Calculated properties

Q: What does r²SCAN give for tetragonal CoNi$_{2}$OsRh$_{2}$Pt$_{4}$ (P4mm, No. 99) (remark: the magnetic order is undecided)?
A: The maximum local magnetic moment is 2.23 μB, the magnetization is 0.00 T, the absolute value of the spin polarization at E$_{F}$ is 0.00 % and the energy change from FM to the most stable non-FM ordering is -2.1 meV per magnetic atom.

Task: estimate the r2SCAN+U result for monoclinic Ca$_{8}$Mg$_{5}$Fe$_{2}$Si$_{16}$O$_{48}$ (C2, No. 5).
Answer: maximum local magnetic moment 4.02 μB, magnetization 0.00 T and energy change from FM to the most stable non-FM ordering -3 meV per magnetic atom

Task: estimate the r²SCAN result for orthorhombic Ni$_{5}$Mn$_{2}$O$_{8}$ (Immm, No. 71) (remark: the magnetic order is undecided).
Answer: maximum local magnetic moment 4.04 μB, magnetization 0.00 T and energy change from FM to the most stable non-FM ordering -135 meV per magnetic atom

Task: estimate the r²SCAN result for MnFe6Si (Cmmm).
Answer: maximum local magnetic moment 3.74 μB, magnetization 1.24 T, absolute value of the spin polarization at E$_{F}$ 40 % and energy change from FM to the most stable non-FM ordering -19 meV per magnetic atom

Q: What does r²SCAN give for monoclinic Ta$_{3}$NbMn$_{4}$Co$_{8}$Sb$_{8}$ (C2, No. 5)?
A: The maximum local magnetic moment is 3.94 μB, the magnetization is 0.45 T, the absolute value of the spin polarization at E$_{F}$ is 100 % and the energy change from FM to the most stable non-FM ordering is 62 meV per magnetic atom.

As measured, MnCoSb (F-43m) has a saturation moment per atom of 1.33 μB (C1b).
Task: estimate the r²SCAN result for C1b MnCoSb.
Answer: maximum local magnetic moment 3.68 μB, magnetization 0.73 T, absolute value of the spin polarization at E$_{F}$ 68 % and energy change from FM to the most stable non-FM ordering 9 meV per magnetic atom

Task: estimate the r2SCAN+U result for CuPtO3 (P-1).
Answer: maximum local magnetic moment 0.64 μB, magnetization 0.00 T and energy change from FM to the most stable non-FM ordering -21 meV per magnetic atom

Q: What does r²SCAN give for trigonal TiNb$_{3}$O$_{4}$ (P$\bar{3}$m1, No. 164)?
A: The maximum local magnetic moment is 0.85 μB, the magnetization is 0.00 T, the absolute value of the spin polarization at E$_{F}$ is 0.00 % and the energy change from FM to the most stable non-FM ordering is -29 meV per magnetic atom.

Task: estimate the r2SCAN+rVV10 result for monoclinic MnIn$_{16}$Ga$_{18}$SiAs$_{36}$ (Pm, No. 6).
Answer: maximum local magnetic moment 4.11 μB, magnetization 0.00 T and energy change from FM to the most stable non-FM ordering -5 meV per magnetic atom

Task: estimate the r²SCAN result for orthorhombic KEuF$_{4}$ (Pnma, No. 62) (remark: the magnetic order is undecided).
Answer: maximum local magnetic moment 5.88 μB, magnetization 0.80 T and energy change from FM to the most stable non-FM ordering 0.0 meV per magnetic atom

Task: estimate the r2SCAN+rVV10 result for trigonal BaLa$_{12}$ (P$\bar{3}$, No. 147).
Answer: maximum local magnetic moment 0.19 μB, magnetization 0.00 T, absolute value of the spin polarization at E$_{F}$ 1 % and energy change from FM to the most stable non-FM ordering 31 meV per magnetic atom

Q: What does r²SCAN give for orthorhombic BaSrTcO$_{5}$ (Pnma, No. 62) (remark: the magnetic order is undecided)?
A: The maximum local magnetic moment is 0.44 μB, the magnetization is 0.00 T and the energy change from FM to the most stable non-FM ordering is -2 meV per magnetic atom.

Q: What does r²SCAN give for Sr3GdSn12O15N (P3) (remark: the magnetic order is undecided)?
A: The maximum local magnetic moment is 6.86 μB, the magnetization is 0.14 T and the energy change from FM to the most stable non-FM ordering is 0.0 meV per magnetic atom.

Task: estimate the r²SCAN result for tetragonal Y$_{6}$ThIr$_{6}$ (I4mm, No. 107) (remark: the magnetic order is undecided).
Answer: maximum local magnetic moment 0.23 μB, magnetization 0.01 T, absolute value of the spin polarization at E$_{F}$ 12 % and energy change from FM to the most stable non-FM ordering -3 meV per magnetic atom

Q: What does r²SCAN give for tetragonal Cr$_{2}$CoB$_{2}$ (P4/mbm, No. 127)?
A: The maximum local magnetic moment is 1.73 μB, the magnetization is 1.21 T, the absolute value of the spin polarization at E$_{F}$ is 47 % and the energy change from FM to the most stable non-FM ordering is 42 meV per magnetic atom.

Task: estimate the r²SCAN result for CeCoC2 (Amm2).
Answer: maximum local magnetic moment 0.58 μB, magnetization 0.00 T, absolute value of the spin polarization at E$_{F}$ 0.00 % and energy change from FM to the most stable non-FM ordering -10 meV per magnetic atom

Q: What does r2SCAN+U give for rhombohedral Fe$_{7}$CrMo$_{12}$O$_{48}$ (R3, No. 146) (remark: the magnetic order is undecided)?
A: The maximum local magnetic moment is 4.04 μB, the magnetization is 0.12 T and the energy change from FM to the most stable non-FM ordering is -8 meV per magnetic atom.

Task: estimate the r²SCAN result for rhombohedral Mn$_{3}$Fe$_{9}$Sn$_{8}$ (R$\bar{3}$m, No. 166) (remark: the magnetic order is undecided).
Answer: maximum local magnetic moment 3.52 μB, magnetization 1.11 T, absolute value of the spin polarization at E$_{F}$ 21 % and energy change from FM to the most stable non-FM ordering 1 meV per magnetic atom

Q: What does r²SCAN give for cubic Ta$_{4}$Ni$_{25}$ (I$\bar{4}$3m, No. 217) (remark: the magnetic order is undecided)?
A: The maximum local magnetic moment is 0.41 μB, the magnetization is 0.22 T, the absolute value of the spin polarization at E$_{F}$ is 39 % and the energy change from FM to the most stable non-FM ordering is 0.0 meV per magnetic atom.

Q: What does r2SCAN+rVV10 give for triclinic La$_{6}$NiW$_{2}$O$_{13}$Cl$_{5}$ (P$\bar{1}$, No. 2) (remark: the magnetic order is undecided)?
A: The maximum local magnetic moment is 0.86 μB, the magnetization is 0.03 T and the energy change from FM to the most stable non-FM ordering is 0.0 meV per magnetic atom.

Q: What does r2SCAN+U give for cubic Cu$_{3}$Ge$_{2}$Nb$_{2}$O$_{12}$ (Pn$\bar{3}$, No. 201)?
A: The maximum local magnetic moment is 0.70 μB, the magnetization is 0.00 T and the energy change from FM to the most stable non-FM ordering is -1 meV per magnetic atom.

Task: estimate the r²SCAN result for orthorhombic Ga$_{4}$Ir$_{5}$SiO$_{20}$ (Cmmm, No. 65).
Answer: maximum local magnetic moment 0.71 μB, magnetization 0.00 T, absolute value of the spin polarization at E$_{F}$ 0.00 % and energy change from FM to the most stable non-FM ordering -59 meV per magnetic atom

Task: estimate the HSE result for rhombohedral CeIn(BO$_{3}$)$_{2}$ (R$\bar{3}$, No. 148) (remark: the magnetic order is undecided).
Answer: maximum local magnetic moment 0.95 μB, magnetization 0.10 T and energy change from FM to the most stable non-FM ordering 0.0 meV per magnetic atom

Q: What does r²SCAN give for rhombohedral VO (vanadium monoxide) (R$\bar{3}$, No. 148)?
A: The maximum local magnetic moment is 1.57 μB, the magnetization is 0.00 T and the energy change from FM to the most stable non-FM ordering is -159.2 meV per magnetic atom.

Task: estimate the BEEF-vdW result for pyrochlore gadolinium hafnate.
Answer: maximum local magnetic moment 6.82 μB, magnetization 0.00 T and energy change from FM to the most stable non-FM ordering -3 meV per magnetic atom

Q: What does r²SCAN give for tetragonal Co$_{2}$Ni$_{5}$Si (P4/mmm, No. 123)?
A: The maximum local magnetic moment is 2.11 μB, the magnetization is 0.83 T, the absolute value of the spin polarization at E$_{F}$ is 58 % and the energy change from FM to the most stable non-FM ordering is 4 meV per magnetic atom.

Q: What does r2SCAN+U+rVV10 give for monoclinic Fe$_{2}$Cr$_{3}$O$_{12}$ (C2/c, No. 15)?
A: The maximum local magnetic moment is 3.79 μB, the magnetization is 0.00 T and the energy change from FM to the most stable non-FM ordering is -14 meV per magnetic atom.

Q: What does r²SCAN give for monoclinic Y$_{2}$Cr$_{2}$C$_{3}$ (C2/m, No. 12)?
A: The maximum local magnetic moment is 1.60 μB, the magnetization is 0.00 T, the absolute value of the spin polarization at E$_{F}$ is 0.00 % and the energy change from FM to the most stable non-FM ordering is -45 meV per magnetic atom.

Q: What does r²SCAN give for WCoSi (Pnma) (remark: the magnetic order is undecided)?
A: The maximum local magnetic moment is 0.36 μB, the magnetization is 0.00 T, the absolute value of the spin polarization at E$_{F}$ is 0.00 % and the energy change from FM to the most stable non-FM ordering is -2 meV per magnetic atom.

Task: estimate the r²SCAN result for FeNi7N (P1) (remark: the magnetic order is undecided).
Answer: maximum local magnetic moment 3.20 μB, magnetization 0.00 T, absolute value of the spin polarization at E$_{F}$ 0.00 % and energy change from FM to the most stable non-FM ordering -1 meV per magnetic atom

Measurements on Mn2O3 (Pbca) find an ordered moment of 3.5 μB (for Mn, 2 K, neutron powder diffraction).
Q: What does r2SCAN+U give for rhombohedral Mn$_{2}$O$_{3}$ (manganese sesquioxide) (R$\bar{3}$, No. 148)?
A: The maximum local magnetic moment is 4.06 μB, the magnetization is 0.00 T and the energy change from FM to the most stable non-FM ordering is -18 meV per magnetic atom.

Q: What does r2SCANh give for tetragonal BaCuO$_{2}$ (barium cuprate) (P4$_{2}$/mmc, No. 131)?
A: The maximum local magnetic moment is 0.57 μB and the magnetization is 0.00 T.